Calculated properties

omega-phase Ti
functional: PBEsol
remark: without LO-TO splitting
highest zone-center phonon: 226 cm-1

RuTiPb$_2$O$_6$ [Pmm2], (001) biaxial strain, ε = +1.6%
functional: r2SCAN
largest spin moment on one atom: 1.057 μB

YCo5 [P6/mmm], +0.75% biaxial strain in the (0001) plane
functional: PET-OMat-S (machine-learned potential)
volume: 14 Å³/atom
measured: unstrained YCo5 (P6/mmm): volume = 13.88 Å³/atom (diffraction)

W3Mo2 [C2/m], -1% biaxial strain in the (010) plane
functional: EAM (force field)
energy relative to the unstrained cell: 5.257 meV/atom
mean in-plane stress, positive in tension: -5.403 GPa

In4TeSeS2 [P3m1], -3% biaxial strain in the (0001) plane
functional: PBE+D3(BJ)
lattice constant a: 3.916 Å
lattice constant c: 16.90 Å
density: 5.400 g/cm³
mean distance to the nearest neighbour: 2.625 Å
shortest distance from S to its first shell of neighbours: 2.546 Å
longest distance from S to its first shell of neighbours: 2.548 Å

Sn$_2$Si$_3$CGe$_4$ [R3m], P = 6 GPa
functional: PBEsol
lattice constant a: 3.811 Å
lattice constant c: 48.04 Å
density: 5.147 g/cm³
mean distance to the nearest neighbour: 2.320 Å
shortest distance from Si to its first shell of neighbours: 2.236 Å
longest distance from Si to its first shell of neighbours: 2.352 Å

WNa$_2$F$_4$Cl$_2$ [P4/mmm]
functional: PBE
density: 3.143 g/cm³
mean distance to the nearest neighbour: 2.289 Å
lattice constant a: 4.271 Å
lattice constant c: 10.91 Å
mean distance from the Na site to its 8 nearest neighbours: 3.068 Å

GaAl2BAs4 [Cm], +2.4% uniaxial strain along [100], other dimensions held
functional: r2SCAN
theoretical smallest direct gap: 0.519 eV